marcasite-type ruthenium diantimonide (010) in Pnnm (6.7 Å slab) was studied in HSEsol (remark: doubtful: the step to a band edge, which was taken from another method's bands, may not hold here), where its calculated minimum direct band gap equals 0.515 eV. In the lab, bulk RuSb2 (orthorhombic marcasite-type, Pnnm) shows a smallest direct gap of 0.79 eV (single crystal, along c, infrared reflectivity).
Within r2SCAN+rVV10, Si2CO2 in I-4m2 (remark: doubtful: it includes the strain energy of another functional's geometry) is found to have a heat of formation of -1.76 eV atom⁻¹.
Within RPBE, a neutral O vacancy (VO) (next to 3 Ga and 1 Zn) in Al1 Ga3 O8 Zn2 in R-3m (28-atom host supercell, chemical potentials taken from the elemental phases) (remark: doubtful: it includes the strain energy of another functional's geometry) is found to have a defect formation energy of 4.19 eV.
Ag2 Si2 Sr1 (100) in I4/mmm (4.4 Å slab) was studied in DFT-PBE, where its mean NN distance equals 2.587 Å, its distance between the top and bottom atomic planes of the slab equals 2.241 Å and its shortest interatomic distance equals 2.326 Å.
Within GW (G0W0 from PBE), S1 Se1 Si1 in I2_12_12_1 is found to have a calculated band-gap energy of 3.82 eV.
rhombohedral BiAlO3 was studied in PBE+D3(BJ) (remark: doubtful: it includes the strain energy of another functional's geometry), where its heat of formation equals -2.20 eV atom⁻¹.
Within DFT (LDA), zinc silicon nitride (ZnSiN2) in R3m is found to have a unit cell dimension a of 3.039 Å, a c lattice constant of 15.34 Å, a density of 4.933 g/cm³, a mean NN distance of 1.769 Å and a shortest interatomic distance of 1.647 Å.
2H-zinc sulfide (11-20) (3.8 Å slab) was studied in HSE06@PBE, where its calculated minimum direct band gap equals 4.313 eV. Experiment gives bulk ZnS (P63mc) a band gap of 3.87 eV.